- Ta₄AlC₃ MAX phase: rVV10 isotropic modulus of rigidity 141 GPa, isotropic modulus of elasticity E 352 GPa, isotropic transverse contraction ratio 0.249, stiffness matrix element C11 440 GPa, stiffness matrix element C12 132 GPa, stiffness matrix element C13 138 GPa; vs experiment: shear modulus = 132 GPa (β, 413 MAX phase), Young's modulus = 324 GPa, Poisson's ratio = 0.23 (β)